{"compound": "Hf2KLaO6", "space_group": "P4/mmm, No. 123", "method": "GGA-PBEsol", "cell volume per atom [A^3/atom]": 13.6}
{"compound": "AlAs3GaIn", "space_group": "Pm, No. 6", "system": "1:1 superlattice", "method": "GGA-PBEsol", "cell volume per atom [A^3/atom]": 24.6}
{"compound": "ordered K0.5Na0.5Ta0.5Nb0.5O3", "space_group": "R3, No. 146", "system": "1:1 superlattice", "method": "GGA-PBE", "remark": "doubtful", "hole effective mass m_h* harmonically averaged over directions [m_e]": 1.708}
{"compound": "CdF2", "system": "freestanding sheet, bilayer, 180° twist, F on top of Cd", "method": "PET-MAD-S 1.6+D3(BJ) (machine-learned potential)", "interlayer binding energy E_b of the two sheets [J m⁻²]": 0.411}
{"compound": "ordered CaTe0.5Se0.5", "space_group": "P4/mmm, No. 123", "system": "1:1 superlattice", "method": "PBE+rVV10L", "hole effective mass m_h* harmonically averaged over directions [m_e]": 0.338}
{"compound": "CuNiRh", "space_group": "P3m1, No. 156", "method": "LDA", "magnetic moment per atom [μ_B/atom]": 0.27}
{"compound": "cubic Laves phase Ir2Zr", "method": "PET-OMAD-S (machine-learned potential)", "ΔE_f [eV/atom]": -0.68}
{"compound": "IMgPZn", "space_group": "Pm, No. 6", "system": "1:1 superlattice", "method": "WC", "electron band mass [m_e]": 0.18}
{"compound": "ordered In0.5Ga0.5Se0.5Te0.5", "system": "freestanding sheet, bilayer, 180° twist, Te on top of In", "method": "PBE+D3(BJ)", "remark": "doubtful", "CBM depth below vacuum [eV]": 4.58}
{"compound": "ordered CdSnS0.5SeTe0.5", "space_group": "Pmm2, No. 25", "system": "4:4 superlattice", "method": "LDA", "near-Fermi-level density of states (DOS, window half-width ≈ 0.4 eV) [states/eV per atom]": 0.152}
{"compound": "BN2Sc", "space_group": "P3m1, No. 156", "method": "HSE", "calculated E_gap [eV]": 3.17}
{"compound": "S2W", "system": "freestanding sheet, 2L, parallel orientation, S eclipsing S", "method": "GGA-PBEsol", "CBM depth below vacuum [eV]": 3.91}
{"compound": "In2PAs", "space_group": "P-4m2", "method": "PET-OMAD-S (machine-learned potential)", "isotropic shear modulus μ (Hill approximation) [GPa]": 28.07, "polycrystalline Young's modulus (Hill) [GPa]": 72.69, "elastic stiffness coefficient c11 [GPa]": 103.4, "elastic stiffness coefficient c12 [GPa]": 26.91, "elastic stiffness coefficient c13 [GPa]": 46.72, "elastic stiffness coefficient c33 [GPa]": 83.55}
{"compound": "MoSSeTe2V", "space_group": "P3m1, No. 156", "system": "1:1 superlattice", "method": "PBE+D3(BJ)", "ρ [g/cm³]": 6.816, "average nearest-neighbor distance [Å]": 2.528, "lattice constant a [Å]": 3.363, "unit-cell parameter c [Å]": 12.77, "average distance from Mo to its 6 nearest neighbors [Å]": 2.572, "average distance from V to its 6 nearest neighbors [Å]": 2.571}
{"compound": "ordered In0.5Al0.25Ga0.25Sb0.5As0.5", "space_group": "Pm, No. 6", "system": "1:1 superlattice", "method": "r²SCAN", "remark": "doubtful: it includes the strain energy of another functional's geometry", "ΔE_f [eV/atom]": -0.34}
{"compound": "ordered In0.5Ga0.5Se", "system": "freestanding sheet, bilayer, 0° twist, Se at the hollow site", "method": "PBE+D3(BJ)", "interlayer binding energy E_b of the two sheets [J m⁻²]": 0.295}
{"compound": "Br3Cl3Cs2Sn", "space_group": "R-3m, No. 166", "system": "2:2 superlattice", "method": "r²SCAN", "electron band mass [m_e]": 0.49}
{"compound": "CNNbTa", "space_group": "Pm, No. 6", "method": "GGA-PBEsol", "ΔE_f [eV/atom]": -0.83}
{"compound": "O2SnZn", "space_group": "P4mm, No. 99", "system": "1:1 superlattice", "method": "PBE+D3(BJ)", "cell volume per atom [A^3/atom]": 16.8}
{"compound": "ordered CdSi0.5Ge0.5N2", "space_group": "P3m1, No. 156", "system": "1:1 superlattice", "method": "PET-MAD-S 1.6 (machine-learned potential)", "incompressibility [GPa]": 134}
{"compound": "Al4BaLa", "space_group": "P6/mmm, No. 191", "method": "r²SCAN", "remark": "doubtful: it includes the strain energy of another functional's geometry", "ΔE_f [eV/atom]": -0.33}
{"compound": "Ca4OP2", "space_group": "I4/mmm, No. 139", "method": "revPBE", "hole effective mass m_h* harmonically averaged over directions [m_e]": 0.547}
{"compound": "BiO6Sr2Ta", "space_group": "Amm2, No. 38", "method": "GGA-PBEsol", "cell volume per atom [A^3/atom]": 23.0}
{"compound": "CoMoRu2", "space_group": "P-6m2, No. 187", "method": "LDA", "ΔE_f [eV/atom]": 0.13}
{"compound": "O2PbZn", "space_group": "P4mm, No. 99", "method": "MS2", "calculated E_gap [eV]": 1.57}
{"compound": "cubic SrTiO3", "space_group": "Pm-3m", "method": "LDA", "electron band mass [m_e]": 0.54, "expt.": "electron mass 1.5 mₑ (a cyclotron mass, at a low temperature, by quantum oscillations, on electron-doped single crystals)"}
{"compound": "BrClCsISn", "space_group": "P4/mmm, No. 123", "system": "2:2 superlattice", "method": "HSE", "calculated E_gap [eV]": 0.35}
{"compound": "SbScSe2Te", "system": "freestanding sheet", "method": "LDA", "remark": "doubtful", "valence band maximum below the vacuum level [eV]": 4.65}
{"compound": "HfKLaO6Ti", "space_group": "Pm, No. 6", "system": "1:1 superlattice", "method": "optB88-vdW", "electron band mass [m_e]": 1.13}
{"compound": "CoCu4NiSn2", "space_group": "C2/m, No. 12", "system": "2:2 superlattice", "method": "GGA-PBE", "ρ [g/cm³]": 9.106, "average nearest-neighbor distance [Å]": 2.574, "lattice constant a [Å]": 9.613, "lattice constant b [Å]": 5.343, "unit-cell parameter c [Å]": 8.653, "lattice angle β of the conventional cell [°]": 90.00}
{"compound": "MoS2", "system": "freestanding sheet, 2L, parallel orientation, S eclipsing S", "method": "LDA", "CBM depth below vacuum [eV]": 4.20}
{"compound": "Ni6FePt", "space_group": "Fm-3m", "system": "1 + 1 superlattice", "method": "EAM (force field)", "isotropic shear modulus μ (Hill approximation) [GPa]": 73.18, "polycrystalline Young's modulus (Hill) [GPa]": 195.1}